PBE+D3(BJ) predicts that ReSSe (space group P6_3mc, #186) (remark: without LO-TO splitting) has a top zone-centre optical mode of 362 1/cm.
GGA-PBEsol predicts that CSiO4 (space group F-43m, #216) has an E_form of -1.69 eV per atom.
GGA-PBEsol gives ordered Hf0.5Ti0.5B (space group Pmc2_1, #26) (under uniaxial strain of -2% in the [100] direction) a unit cell dimension a of 3.057 Å, a b of 4.747 Å, a unit cell dimension c of 6.298 Å, a ρ of 9.008 g/cm3, an average nearest-neighbor distance of 2.098 Å and a minimum first-shell distance around B of 1.805 Å.
PET-MAD-S 1.6 (machine-learned potential) gives t-ZrO2 (+3% (001) biaxial strain) a strain-induced change in total energy of 33.76 meV atom⁻¹ and a mean in-plane stress σ∥ (positive = tensile) of 15.27 GPa.
PW91 gives AgAsO2 (space group C2) (+0.5% uniaxial strain along [001]) an average volume per atom of 17.5 Å³ per atom.
DFT-LDA gives ordered Mg0.4Cd0.2Hg0.4Se (space group I-4m2, #119) (keeping the Mg2CdHg2S5 lattice) an average nearest-neighbor distance of 2.466 Å and a mean bond length between the Se site and its 4 nearest neighbours of 2.481 Å.
GGA-PBE predicts that CuPt-ordered InGaSb2 (space group R3m) (-2.25% biaxial strain in the (0001) plane) has a unit cell dimension a of 4.444 Å, a unit cell dimension c of 22.57 Å, a ρ of 5.525 g/cm3, an average nearest-neighbor distance of 2.719 Å, a minimum first-shell distance around Sb of 2.686 Å and a longest Sb bond length in the first coordination shell of 2.861 Å.
TPSS predicts that ordered Al0.5Ga0.5Sb (space group P-4m2, #115) has an average volume per atom of 29.7 Å³ per atom.
As measured, unstrained Ba2ZrTiO6 (alloy, Pm-3m) has a band gap of 3.3 eV (diffuse reflectance). GLLB-SC predicts that Ba2ZrTiO6 (space group P4/mmm) (+2% biaxial strain in the (110) plane) has a calculated band gap of 4.29 eV.
r2SCAN+rVV10 predicts that Sn4Si4C5Ge3 (space group P3m1, #156) (at p = 1.5 GPa) has an electronic density of states near the Fermi level (within about 0.4 eV) of 0.136 states/eV per atom.
PET-MAD-S 1.6 (machine-learned potential) predicts that VPbS2 (space group P63/mmc) (-3% biaxial strain in the (11-20) plane) has an average volume per atom of 19.3 Å³ per atom.
GGA-PBEsol gives wurtzite BeTe (under uniaxial strain of +0.75% in the [11-20] direction) a strain-induced change in total energy of 0.393 meV atom⁻¹ and a tension-positive uniaxial stress of 0.779 GPa.
PBE+D3(BJ) gives BiSeCl (space group Pnma, #62) (+2.25% shear, axes [010] and [001]) an electron band mass of 0.34 mₑ.
GGA-PBEsol predicts that C14 ScMn2 (space group P63/mmc) has an E_form of -0.18 eV per atom.
r²SCAN gives TaMn4Al8 (space group I4/mmm) an electronic density of states near the Fermi level (within about 0.4 eV) of 0.617 states/eV per atom.
MACE-MPA-0 (machine-learned potential) predicts that SnPbBa2O6 (space group Fm-3m, #225) has an average volume per atom of 15.5 Å³ per atom.